SrGa₂Ge₄ (Cmc2₁, #36) / DFT-r2SCAN / formation energy: -0.31 eV per atom
NaScP₂Se₆ (P2/c, #13) / DFT-r2SCAN / formation energy: -0.82 eV per atom
β-GaSe (P63/mmc) / HSE06+D3 / formation energy: -0.67 eV per atom; vs experiment: GaSe (P-6m2): formation enthalpy -159 kJ/mol (298 K)
KGd2CuMo4O16 (C2/c) / DFT-r2SCAN / formation energy: -2.47 eV per atom
Ba₂CoSbO₆ (C2/m, #12) / DFT-r2SCAN / formation energy: -2.22 eV per atom
RbClO₄ (rubidium perchlorate) (F-43m, #216) / DFT-PBE / formation energy: -0.57 eV per atom; vs experiment: RbClO4 (orthorhombic, Pnma): formation enthalpy -434.4 kJ/mol (298 K)
Ca₂SiSe₄ (Fd-3m, #227) / r²SCAN+rVV10 / formation energy: -1.37 eV per atom
TiOF₂ (titanium oxyfluoride) (Amm2, #38) / r²SCAN+U / formation energy: -3.50 eV per atom